compound  space group  system  functional  remark  result  measured
In₄GeS₃  I4/mmm, #139  under uniaxial strain of -1% in the [100] direction  HSE06  -  mean density of states in a window of roughly ±0.2 eV centred on E_F 0.227 states/eV per atom; ΔE vs. the undeformed cell 0.740 meV/atom; applied uniaxial stress (σ > 0 for tension) -0.968 GPa  -
Mg2Ag6B  Fm-3m  -  rSCAN  -  mean density of states in a window of roughly ±0.2 eV centred on E_F 0.238 states/eV per atom  -
2H-tungsten disulphide  P6₃/mmc, #194  at 6 GPa  HSE06+D3(BJ)  -  computed minimum direct band gap 2.372 eV  WS2 (P63/mmc): smallest direct gap 1.97 eV (roughly, as the A exciton's energy, at an unstated temperature, by spectroscopic ellipsometry, on exfoliated multilayer flakes)
PbAg₂SiS₂Se₂  C2, #5  -  r2SCAN  -  atomic volume 24.0 Å^3/atom  -
Au₁₀WMo  C2/m, #12  -  HISS  -  atomic volume 17.6 Å^3/atom  -
perovskite KTO  -  (110) biaxial strain, ε = +0.75%  r2SCAN  -  atomic volume 12.9 Å^3/atom  unstrained KTaO3 (Pm-3m): volume 12.69 Å³/atom (298 K, diffraction)
lead monoxide  P6₃mc, #186  -  r²SCAN+rVV10  -  lattice parameter a 3.982 Å; cell length c 12.19 Å; density ρ 8.857 g/cc; average distance from each atom to its closest neighbor 2.244 Å  PbO (phase not stated): density 9.53 g/cm³
NbWSSe3  P3m1  -  r²SCAN+rVV10  doubtful: it includes the strain energy of another functional's geometry  heat of formation -0.87 eV/atom  -